Computed values

According to HSE06, a substitutional indium impurity at the tin site (site 2 of 3) in La₂Pd₃TiSn₄ (C222) (1 in every 12 substituted) has a density of states within about 0.4 eV of the Fermi level of 0.399 states/eV per atom.
At the optB86b-vdW level, RuAl₂ (001) (Fddd) (thickness t = 6.6 Å) shows a work function of 4.6 eV.
According to MS-PBEl, MgNi₂Ga (110) (P4/mmm) (thickness t = 6.2 Å) (remark: doubtful: it includes the strain energy of another functional's geometry) has a surface energy of 1.3 J/m2.
According to LDA, Ca₂RhF₈ (C2/m) (remark: doubtful: the smearing may have much effect on the result) has a largest spin moment on one atom of 0.619 μB.
According to HSE06, hexagonal diamond silicon (10-11) (10.3 Å thick hydrogen-passivated film) has a computed band gap of 1.4 eV. In experiments on bulk Si (4-layer polytype, P63/mmc), the band gap is 1.2 eV (optical transmission).
At the r²SCAN+SOC level, the (100) surface of Nb6VPt (I4/mmm) (9.1 Å film) shows a work function of 4.4 eV.
At the HSE06 level, Au substituting for Sn in rutile SnO2 (P42/mnm) (25% Au) (remark: doubtful) shows a computed widest gap near the Fermi level of 0.571 eV. Measurements on undoped SnO2 (rutile, P42/mnm) find a band gap of 3.5 eV.
According to r²SCAN, ordered AlP₀.₅As₀.₅ (P-4m2) has a lattice constant a of 3.943 Å and a lattice constant c of 11.13 Å.
At the r²SCAN+rVV10 level, Cu3Au-type PtNi₃ shows a density of states within about 0.4 eV of the Fermi level of 1.129 states/eV per atom, a spin polarisation near the Fermi level of -72.80 % and a largest spin moment on one atom of 0.904 μB.
At the r²SCAN level, Ti₈C₂N₃ (C2/m) shows a formation energy of -1.4 eV/atom.
At the PBEsol level, CaIr₂In₇ (100) (I4/mmm) (thickness t = 4.6 Å) shows a computed band gap of 0.0 eV.
According to r²SCAN, Ni substituting for Pd in Be12Pd (I4/mmm) (1 in 4) has a lattice constant a of 7.237 Å, a lattice constant c of 4.166 Å, a mean distance from the doped site to its 20 nearest neighbours of 2.642 Å and a change in volume per atom of -0.885 %.
At the HSE06 level, the (101) surface of FePt5Zn4 (P4/mmm) (11.1 Å film) shows a computed band gap of 0.0 eV.
According to r²SCAN, a substitutional hafnium impurity at the lutetium site in lutetium fluoride (LuF₃) (Pm-3m) (1 in every 8 substituted) (remark: doubtful: differences from other cells or methods may come from unequal k-meshes, smearings or other settings) has a largest spin moment on one atom of 0.334 μB.
According to PBEsol, the (001) surface of CoPd2 (C2/m) (5.9 Å film) has a work function of 4.8 eV.
At the HSE06+D3(BJ) level, a two-dimensional (2D) nanosheet of HfVS₂Se₂ (C2/m) (layer count 1) (remark: doubtful: the cells may be in different spin or electronic states, so their differences needn't come from the stated change) shows a net magnetic moment of 0.2 μB/atom.
At the HSE06 level, MoPd₂Ge₃ (110) (Pmc2₁) (thickness t = 10.0 Å) (remark: doubtful: it includes the strain energy of another functional's geometry) shows a surface energy of 1.6 J/m2.
According to MS0, neutral antisite rhodium on the vanadium sublattice in V₂Rh₉Al (P4/mmm) (periodic cell with 48 atoms) has a density of states within about 0.4 eV of the Fermi level of 0.722 states/eV per atom.
According to LDA, a substitutional gallium impurity at the silicon site (site 2 of 2) in alpha-strontium metasilicate (C2/c) (1 in every 6 substituted) has a computed widest gap near the Fermi level of 4.331 eV and a computed gap between filled and empty levels of 0.000 eV.
At the PBEsol level, Y2AuP2O (C2/m) (remark: without LO-TO splitting) shows a highest zone-center phonon frequency of 458 cm-1.
At the r²SCAN+SOC level, RuPd₅GeSi₂ (110) (Amm2) (thickness t = 6.9 Å) shows a computed band gap of 0.0 eV.
At the SOGGA level, a neutral Ir-on-W antisite (site 3 of 5) in W5MoIr5Cu (Pm) (24-atom cell, from the pure elements) (remark: doubtful: it includes the strain energy of another functional's geometry) shows a formation energy of 0.0 eV.
According to HSE06, Cs₂Br₂ClF₃ (P3m1) has a density of 2.986 g/cm³, a mean distance to the nearest neighbour of 2.280 Å, a lattice constant a of 5.021 Å, a lattice constant c of 13.20 Å, a mean distance from F to its nearest neighbour of 1.980 Å and a mean distance from Cl to its nearest neighbour of 2.317 Å.
At the r²SCAN level, a substitutional phosphorus impurity at the nitrogen site (next to 1 Al and 3 Ga) in InGa₃Al₂N₆ (P31m) (1 in every 18 substituted) shows a substitution energy of 2.3 eV.
According to PBEsol, Au substituting for Pd in Hf4PdGa (P4/mcc) (1 in 4) has a density of states within about 0.4 eV of the Fermi level of 1.052 states/eV per atom.
At the LDA level, SrAuCuGe₂ (100) (I-4m2) (thickness t = 6.5 Å) (remark: doubtful: it includes the strain energy of another functional's geometry) shows a surface energy of 1.2 J/m2.
At the PBEsol level, the (100) surface of KCuO2 (Cmcm) (4.5 Å film) shows an ionization energy of 3.3 eV.
According to PBEsol, Tl₂MnSnCl₆ (11-20) (R-3) (thickness t = 3.7 Å) (remark: not the ground state) has a net magnetic moment of 0.5 μB/atom.
According to LDA, a substitutional mercury impurity at the gallium site in Zr₆GaBi (Pm-3) (1 in every 4 substituted) (remark: doubtful: it includes the strain energy of another functional's geometry) has a substitution energy of 0.1 eV.
At the r²SCAN level, HfTa₂MoC₄ (010) (C2/m) (thickness t = 7.9 Å) shows a work function of 3.8 eV.
According to PBEsol, ordered Rb₁.₅Na₀.₅RuO₄ (P-3m1) has a largest spin moment on one atom of 0.846 μB.
According to SevenNet-0 (machine-learned potential), Ti4VGa5 (P4/mmm) has a lowest optical phonon at the zone centre (negative if imaginary) of 52.00 cm⁻¹.